Calculations on CuNi (space group C2/m, No. 12) with MEAM (force field) yield a V/N of 11.3 Å³ per atom.
Calculations on BrClK4P2Pb2 (space group Immm, No. 71) with r²SCAN (remark: doubtful: the k-mesh, or the interpolation on it, may be too coarse) yield a V/N of 34.4 Å³ per atom.
With GGA-PBE, we obtain for Ge2HfSi6Ti2Zr (space group C2, No. 5) a V/N of 15.8 Å³ per atom.
Calculations on orthorhombic platinum silicide (space group Pnma, No. 62) with MACE-MPA-0 (machine-learned potential) yield a V/N of 15.2 Å³ per atom. As measured, it has a volume of 14.95 Å³/atom (diffraction).
Calculations on GeO4Si (space group C222_1, No. 20) with GGA-PBE yield a V/N of 15.3 Å³ per atom.
Calculations on titanium dioxide (TiO2) (space group P3_121, No. 152) with Buckingham (force field) yield a V/N of 21.4 Å³ per atom. In experiments on TiO2 (P42/mnm), the volume is 10.41 Å³/atom (diffraction).
Calculations on CdO2Zn (space group Pmn2_1, No. 31) with GGA-PBEsol yield a V/N of 13.7 Å³ per atom.
With MACE-MPA-0 (machine-learned potential), we obtain for ilmenite-type sodium niobate a V/N of 13.5 Å³ per atom. As measured, it has a volume of 12.83 Å³/atom (diffraction).
With GGA-PBE, we obtain for fcc La (space group Fm-3m) a V/N of 37.1 Å³ per atom. Experimentally, it has a volume of 37.03 Å³/atom (diffraction).
With PET-OMAD-S (machine-learned potential), we obtain for thallium gallium telluride (TlGaTe2) (space group I4/mcm, No. 140) a V/N of 29.4 Å³ per atom. Experiment gives it a volume of 30.48 Å³/atom (diffraction).
With LDA, we obtain for Sb2Se2SnTe2 (space group R3m, No. 160) a V/N of 28.9 Å³ per atom.
Calculations on Sr2ZrSnO6 (space group P4/m) with GGA-PBEsol yield a V/N of 13.6 Å³ per atom.